Computed values

crystal & space group & system & theory & remark & result & measured \\
\hline
PtBr2 (platinum(II) bromide) & C2/m, No. 12 & - & r²SCAN+D4 & - & ΔEf -0.25 eV/atom & PtBr2 (phase not stated): formation enthalpy -82 kJ/mol (298 K) \\
YAcPdSe2S & Cmcm, No. 63 & - & r2SCAN & - & volumetric mass density 7.16 g cm⁻³; E_compound − E_competing phases 11 meV atom⁻¹; E_coh 5.26 eV/atom & - \\
KAuF4 & Pm-3m & - & G0W0@r²SCAN (with r²SCAN's spin-orbit coupling added) & - & computed spin-orbit-corrected G0W0 minimum direct gap 7.60 eV; computed difference between the direct and fundamental band gaps (G0W0+SOC) 0.00 eV & - \\
SrCO3 (strontium carbonate) & R3m, No. 160 & - & HSE06 & - & computed band-gap energy 6.27 eV & - \\
SrMn2O4 & P2_1/m, No. 11 & - & r²SCAN+U+rVV10 & - & magnetic moment 0.00 μB per atom & - \\
Os3Al5 & P4/mmm, No. 123 & - & r2SCAN & - & ΔEf -0.59 eV/atom & - \\
LiRuWO6 & Pbcn, No. 60 & - & HSE06+D3 & - & computed band-gap energy 1.85 eV & - \\
MnP (manganese phosphide) & P-6m2, No. 187 & - & r2SCAN & - & maximum on-site magnetic moment 3.21 Bohr magnetons; spontaneous magnetization 0.00 T; magnitude of the spin polarisation P at the Fermi energy 0.0 %; min(E_non-FM) − EFM -101 meV per magnetic atom & MnP (Pnma): ordered moment 1.29 μB (for Mn, roughly, in the ferromagnetic phase), saturation moment per atom 0.6 μB \\
ZnMnO2 & Pmn2_1, No. 31 & - & r²SCAN+U & - & maximum on-site magnetic moment 4.00 Bohr magnetons; spontaneous magnetization 0.00 T; min(E_non-FM) − EFM -84 meV per magnetic atom & - \\
defect chalcopyrite Hg2SnSe4 & I-4, No. 82 & - & HSE06 & - & magnetic moment 0.00 μB per atom & - \\
Gd3Tm3AuBi2 & P-62m, No. 189 & - & r2SCAN & - & ΔEf -0.80 eV/atom & - \\
KInOF2 & P4/mmm & - & HSE06 & - & computed smallest direct gap 3.86 eV & - \\
BaI2 (barium iodide) & P4/nmm, No. 129 & - & r²SCAN+rVV10 & - & volumetric mass density 5.01 g cm⁻³; E_compound − E_competing phases 65 meV atom⁻¹; E_coh 3.74 eV/atom & BaI2 (Pnma): density 5.15 g/cm³ (printed as specific gravity), cohesive energy 3.55 eV per atom (heats of formation) \\
MgAs2Br2 & P-3m1, No. 164 & - & r²SCAN+rVV10 & - & volumetric mass density 4.22 g cm⁻³; E_compound − E_competing phases 29 meV atom⁻¹; E_coh 3.18 eV/atom & - \\
Tl2RaO4 & Fd-3m, No. 227 & - & r2SCAN & - & magnetic moment 0.00 μB per atom & - \\
Sc3Os3BeSi2 & P-62m, No. 189 & - & r2SCAN & - & G-modulus 106 GPa; elastic modulus 266 GPa & - \\
Li4Mn2P3 & Imm2, No. 44 & - & r2SCAN & the magnetic order is undecided & maximum on-site magnetic moment 3.84 Bohr magnetons; spontaneous magnetization 0.00 T; magnitude of the spin polarisation P at the Fermi energy 0.0 %; min(E_non-FM) − EFM -1 meV per magnetic atom & - \\
Fe3O4 & Imma & - & r²SCANh & - & cell volume per atom 10.6 Å³/atom & Fe3O4 (Fd-3m): volume 10.54 Å³/atom (12 K, diffraction) \\
LuRhPtSi & Cmcm, No. 63 & - & r2SCAN & - & volumetric mass density 11.91 g cm⁻³; E_coh 6.28 eV/atom; density of states at the Fermi level 0.286 per eV per atom & - \\
Ag2FeO4 & Pnma, No. 62 & - & r2SCAN & - & magnetic moment 0.00 μB per atom & - \\
KCaBi & P63/mmc & - & HSE06 & - & computed smallest direct gap 0.39 eV & - \\
CsTl4I5 & I4/m, No. 87 & - & r²SCAN+rVV10 & - & cell volume per atom 44.8 Å³/atom & - \\
Zr7Cu2Te2 & C2/m, No. 12 & spin polarization neglected & r2SCAN & - & cell volume per atom 20.9 Å³/atom & - \\
EuTcH8 & I4mm & - & HSE06 & - & maximum on-site magnetic moment 6.80 Bohr magnetons; spontaneous magnetization 0.73 T; min(E_non-FM) − EFM 13 meV per magnetic atom & - \\